Calculated properties

r2SCAN-L gives substitutional germanium on the phosphorus site (site 2 of 2) in Cu3P2O8 (R3) (1 in 4) (remark: not the ground state) a net magnetic moment of the simulation cell (spin only) of 3 μB and a largest atomic spin magnetic moment of 0.618 μB.
r2SCAN gives substitutional antimony on the zinc site in CdZnSeTe (I2_12_12_1) (1 in 8) a ΔE_sub of 3.00 eV.
r2SCAN predicts that a neutral nitrogen-on-carbon antisite defect in Hf3C2N (P-3m1) (54-atom cell) has a density of states N(E) averaged over approximately EF ± 0.4 eV of 0.158 states/eV per atom.
rMS-RPBEl predicts that substitutional manganese on the titanium site in TiTa6W (Pm-3) (1 in 4) (remark: doubtful: it includes the strain energy of another functional's geometry) has a ΔE_sub of -0.12 eV.
LDA (VWN) predicts that matlockite-type PbFI has a computed Eg (direct) of 1.602 eV.
r2SCAN+SOC predicts that substitutional hafnium on the scandium site in ScAu2AgGa2 (P-3m1) (1 in 6) (remark: doubtful: it includes the strain energy of another functional's geometry) has a ΔE_sub of 0.92 eV.
PBEsol predicts that substitutional hafnium on the yttrium site in YSc2Pd4In (R-3m) (1 in 4) has a density of states N(E) averaged over approximately EF ± 0.4 eV of 0.581 states/eV per atom.
SOGGA11 predicts that a neutral O vacancy (site 2 of 3) in NiTl2PbO6 (C2) (30-atom cell) has a density of states N(E) averaged over approximately EF ± 0.4 eV of 0.290 states/eV per atom, a spin polarization P close to the Fermi level of -12.07 %, a net magnetic moment of the simulation cell (spin only) of 2.007 μB and a largest atomic spin magnetic moment of 1.492 μB.
PBEsol predicts that Sn substituting for Ga in GaBSb2 (R3m) (25% Sn) has a unit-cell edge length a of 4.014 Å, a unit cell dimension c of 20.43 Å, a mean distance between the dopant and its 4 nearest neighbours of 2.741 Å and a change in average atomic volume of 3.300 %.
PBEsol+DMFT gives Pd substituting for Ni (site 1 of 3) in Mg3Ni5O8 (R-3m) (1 in 10) (remark: not the ground state) a largest long-lived d-shell local moment in the paramagnetic state of 1.899 μB and a highest instantaneous on-site magnetic moment of the d electrons of 1.924 μB.
r2SCAN gives a neutral Sc vacancy in ScPdIn5 (P4/mmm) (28-atom cell, from the pure elements) (remark: doubtful) an energy of formation of 1.12 eV.
HISS+SOC predicts that substitutional cadmium on the ruthenium site in RuAl2 (I4/mmm) (1 in 16) has a computed width of the largest electronic gap close to EF of 0.724 eV and a computed electronic gap between occupied and empty levels of 0.724 eV. In experiments on undoped RuAl2 (Fddd), the band gap is 0.3 eV (polycrystal, 95% dense, Arrhenius fit of resistivity above 500 K).
LDA gives a neutral gallium-site vacancy (next to 1 Ga and 3 Se) in InGa3Se3S (R3m) (32-atom cell, from the pure elements) (remark: doubtful: it includes the strain energy of another functional's geometry) an energy of formation of 3.04 eV.
optPBE-vdW gives La4SiP2Se (P-1) (remark: doubtful: it includes the strain energy of another functional's geometry) an E_f of -1.51 eV/atom.
HSE06 predicts that BaLa2Zn3 (P4/mmm) has a density of states N(E) averaged over approximately EF ± 0.2 eV of 0.610 states/eV per atom.
PBEsol predicts that Ti4Ag3Au3 (Cmmm) has a computed bandgap energy of 0.00 eV.
LDA+U gives K2NiO2 (110) (I4/mmm) (5.5 Å film) a surface energy of 0.34 J m-2.
PBEsol+DMFT gives LiBa3Ru2O9 (P-3m1) a largest long-lived d-shell local moment in the paramagnetic state of 1.405 μB and a highest instantaneous on-site magnetic moment of the d electrons of 2.105 μB.
HSE06 gives Ti4Fe2As3 (Amm2) a density of states N(E) averaged over approximately EF ± 0.2 eV of 0.292 states/eV per atom, a spin polarization P close to the Fermi level of -13.55 % and a largest atomic spin magnetic moment of 2.787 μB.
r2SCAN gives Nb2C (11-20) (P-3m1) (6.2 Å film) a density of states N(E) averaged over approximately EF ± 0.2 eV of 0.810 states/eV per atom.
SCAN predicts that Pt substituting for Cu in CoNiCuAl2 (P3m1) (1 in 6) has a density of states N(E) averaged over approximately EF ± 0.4 eV of 0.593 states/eV per atom.
HSE06 gives a neutral calcium-site vacancy in Ca2Y3S6 (C2/m) (33-atom cell, from the pure elements) (remark: doubtful: it includes the strain energy of another functional's geometry) an energy of formation of 1.89 eV.
PBEsol predicts that the (100) surface of HfPt7 (I4/mmm) (7.9 Å film) has a work function Φ of 5.22 eV.
r2SCAN predicts that substitutional cadmium on the gallium site (site 4 of 5) in InGa5PAs5 (Pm) (1 in 10) has a unit-cell edge length a of 7.015 Å, a lattice constant b of 4.048 Å, a unit cell dimension c of 9.974 Å, a mean distance between the dopant and its 4 nearest neighbours of 2.590 Å and a change in average atomic volume of 1.628 %.